cohenite (CFe<sub>3</sub>), +1% uniaxial strain along [001] by GGA-PBE => cell length a 5.041 Å, b 6.719 Å, lattice parameter c 4.547 Å, mass per unit volume 7.744 g/cc, mean NN distance 1.991 Å, shortest C–X distance (X in the first shell) 1.974 Å [experiment: CFe3 (cementite, ferromagnetic, Pnma): a = 5.088, b = 6.751, c = 4.52 Å (powder, 300 K, Pnma setting, energy-dispersive synchrotron XRD, on the paper's own axes); unstrained CFe3 (cementite, Pnma): density 7.694 g/cm³]